First-principles data

| compound | space group | system | method | remark | result | expt. |
|---|---|---|---|---|---|---|
| ordered Ge0.5Si0.5O2 | I4_1md, tetragonal | - | MACE-MPA-0+D3(BJ) (machine-learned potential) | - | atomic volume 8.7 Å³/atom | - |
| alpha-tungsten monoboride | I4_1/amd, tetragonal | -3% isotropic strain within the (001) plane | PW91 | - | near-Fermi-level density of states (DOS, window half-width ≈ 0.2 eV) 0.290 states/eV per atom | - |
| strontium hafnium oxide | Pnma, orthorhombic | - | PBEsol | - | enthalpy of formation -3.51 eV per atom | formation enthalpy = -426.26 kcal/mol (298 K) |
| vanadium(IV) sulfide | - | two-dimensional structure, +3% in-plane uniaxial strain perpendicular to the shortest lattice vector, other dimensions fixed | r2SCAN | - | computed energy band gap 0.00 eV | - |
| magnesium aluminium hydride | - | two-dimensional structure | PBEsol | - | minimum optical phonon frequency ω_min at the Γ point (imaginary modes negative) -235.2 1/cm | - |
| rock-salt thallium monoiodide | - | - | r2SCAN | - | atomic volume 43.8 Å³/atom | TlI (Pm-3m): volume = 36.99 Å³/atom (diffraction) |
| CuAl2 | C2/m, monoclinic | -0.5% isotropic strain within the (001) plane | r2SCAN | - | computed energy band gap 0.00 eV | unstrained CuAl2 (CuAl2 type, I4/mcm): band gap = 0 eV (a metal, no gap) |
| lanthanum(III) fluoride | P6_3/m, hexagonal | - | LDA | - | atomic volume 15.8 Å³/atom | LaF3 (P-3c1): volume = 13.69 Å³/atom (diffraction) |
| ThAl | Cmcm | +2.4% uniaxial strain along [100] | r2SCAN | - | distance from thorium to the furthest atom in its first coordination sphere 3.348 Å; mean ε_trans -0.683 % | - |
| alpha-Ti | P63/mmc | - | LDA | - | atomic volume 16.1 Å³/atom | volume = 17.64 Å³/atom (diffraction) |
| 8H-zinc monosulfide | P6_3mc, hexagonal | initialized in form 1 of P63mc | rev-vdW-DF2 | doubtful: it includes the strain energy of another functional's geometry | enthalpy of formation -0.91 eV per atom | ZnS (phase not stated): formation enthalpy = -205.98 kJ/mol, or -1.0674 eV/atom (298.15 K) |
| TiMo2 | Fmmm | +1% biaxial strain in the (010) plane | PBEsol | - | a-axis lattice constant 3.149 Å; lattice parameter b 4.471 Å; cell length c 13.25 Å; density 8.537 g cm⁻³; mean nearest-neighbour distance 2.698 Å; shortest bond length from Ti to its first coordination sphere 2.727 Å | - |
| WNbO4 | P2_1/c, monoclinic | - | MACE-MPA-0 (machine-learned potential) | - | atomic volume 11.4 Å³/atom | - |
| Ga10CoY3 | Pmmm, orthorhombic | - | PBE | - | computed Eg sampled on the k-grid (possibly larger than the full-zone gap, set to 0 when less than 0.1 eV) 0.00 eV | - |
| ordered SnW0.5Mo0.5S4 | Pmm2, orthorhombic | -4.5% isotropic strain within the (100) plane | rev-vdW-DF2 | - | near-Fermi-level density of states (DOS, window half-width ≈ 0.4 eV) 0.346 states/eV per atom | - |
| zinc metagermanate | R3m, rhombohedral | - | PBE+D3(BJ) | - | atomic volume 11.9 Å³/atom | - |